Simulation summary

| Compound | Space group | Case | Functional | Remark | Result | experiment |
|---|---|---|---|---|---|---|
| SnPbGe2Se4 | Pm | - | r²SCAN | - | calculated band gap 0.96 eV | - |
| ZrO2 | P42/nmc | - | r²SCAN | - | volume 11.3 Å³/atom | volume = 11.16 Å³/atom (diffraction) |
| HfTa2C3 | I4/mmm | - | LAK | - | density of states within about 0.4 eV of the Fermi level 0.267 states/eV per atom | - |
| ordered Sc0.6In0.4N (110) | I4/mmm | 9.1 Å thick film | vdW-DF-C09 | doubtful: it includes the strain energy of another functional's geometry | surface energy 1.34 J/m2 | - |